RPBE run on ScNi4As2 [P42/mnm] finished: RPBE-calculated hydrogen adsorption energy ΔE_H* = -0.57 eV, CH3 adsorption energy using the revised PBE functional of Hammer, Hansen and Nørskov = 0.65 eV, RPBE-calculated ΔE_ads(H) − ΔE_ads(CH3) = -1.22 eV
r2SCAN run on Heusler LiPd2Ge(111) surface [Fm-3m] finished: work function Φ = 3.02 eV
r2SCAN+rVV10 run on brownmillerite Ca2Al2O5 finished: total magnetic moment per atom = 0.00 μ_B/atom
the study of doping limits (r2SCAN, against HSE06's band edges) run on Ba2AuScO4 [P4/mmm] finished: n-type Fermi-level pinning position below the conduction band edge = 0.171 eV, E_F − E_V at the p-type doping limit = 0.55 eV
r2SCAN+rVV10 run on ScNbN2 [P4/mmm], (110) surface finished: E_surf = 1.66 J m⁻²
r2SCAN+U run on YCu8Mn7O16 [P-1] finished: formation energy from the elements = -1.62 eV/atom
r2SCAN+U run on Mg3V4(PO4)6 [P-1] finished: theoretical minimum direct band gap = 1.69 eV
r2SCAN run on Au3Al [Pm-3m] finished: total magnetic moment per atom = 0.00 μ_B/atom
HSE06 with spin-orbit coupling run on Bi3OSe3 [P63/m] finished: SOC-induced band gap narrowing (HSE06) = 0.00 eV
r2SCAN run on ZnAlAsS [Pca21] finished: total magnetic moment per atom = 0.00 μ_B/atom
r2SCAN run on SrCaO2 [R-3m] finished: atomic volume = 15.4 Å³ per atom
r2SCAN run on Hf6IrN4 [Cmcm], (130) surface finished: work function Φ = 3.45 eV
r2SCAN run on LiBC(11-20) surface [P63/mmc] (remark: about 0.9 eV more on a face of like energy) finished: ionisation potential from a semi-local functional = 3.85 eV, electron affinity χ from a semilocal functional = 2.78 eV
HSEsol run on Zn15Be16SnTe32 [I-4m2] finished: atomic volume = 25.2 Å³ per atom
r2SCAN+rVV10 run on tetradymite (Bi14Te13S8) finished: theoretical minimum direct band gap = 0.63 eV
r2SCAN+rVV10 run on BaS3 [P-421m] finished: theoretical minimum direct band gap = 1.76 eV; vs experimental value: BaS3 (P-421m): optical gap 2.6 eV (give or take 0.1, at room temperature, from a Tauc plot of transmittance, on a polycrystalline film)
r2SCAN run on Ag7Te2Se2 [Cm] finished: atomic volume = 24.1 Å³ per atom
r2SCAN, Reuss's bound at 300 K run on LaB2C [R-3m] finished: Reuss bulk modulus K_R at 300 K (r2SCAN) = 135.2 GPa
r2SCAN run on V2Cr2C3 [Cmcm] finished: crystallographic density D_x = 6.12 g/cm3, ΔE vs. competing phases = 81 meV/atom, energy of cohesion = 5.86 eV/atom, density of states at the Fermi level = 0.52 per eV per atom
r2SCAN run on Hf3SiO8 [I-42m] finished: atomic volume = 10.6 Å³ per atom
r2SCAN+rVV10 run on AuSn5Se4 [I4/mmm] finished: modulus of elasticity in shear = 25 GPa, E-modulus = 66 GPa
PBE0 run on MgTa2O6 [Pbcn] finished: atomic volume = 11.4 Å³ per atom; vs experimental value: MgTa2O6 (P42/mnm): volume 11.38 Å³/atom (diffraction)
r2SCAN run on Sc2ZrO5 [Pnma] finished: K_0 = 122 GPa
the study of a defect (r2SCAN, against HSE06's band edges) run on arsenopyrite-type FeAsSe, substitutional Co on the Fe site finished: defect formation energy for a midgap Fermi level, minimized over the allowed atomic chemical potentials = 0.33 eV
HSE06+D3 run on Mg7HgIn8Se16S4 [P3m1] finished: formation energy from the elements = -0.94 eV/atom
r2SCAN, with faces that a learned potential relaxed and DFT didn't run on Sr3Ge2N2 [P21/m] finished: nanoparticle formation energy ΔE_f at a size of 5 nm, using slab models relaxed only with a machine-learned interatomic potential = -0.652 eV/atom
HSE06 run on GdB2O4(OH) [P21] finished: theoretical minimum direct band gap = 6.82 eV, theoretical band gap including spin-orbit coupling = 6.65 eV
r2SCAN run on Ta11VN12(21-31) surface [R32] finished: E_surf = 3.29 J m⁻²
RPBE run on Pd13Sn2 [P-1], (-113) surface finished: work function Φ = 4.82 eV
r2SCAN run on SrGa2O4 [P21] finished: K_0 = 73 GPa
derived from HSE06, and from the study of doping limits (r2SCAN, against HSE06's band edges) run on CaLu2S4 [Pnma] finished: Fermi energy range ΔE_F between the two doping limits = 2.31 eV
r2SCAN run on Zr4CoCu(332) surface [I422] finished: E_surf = 1.80 J m⁻²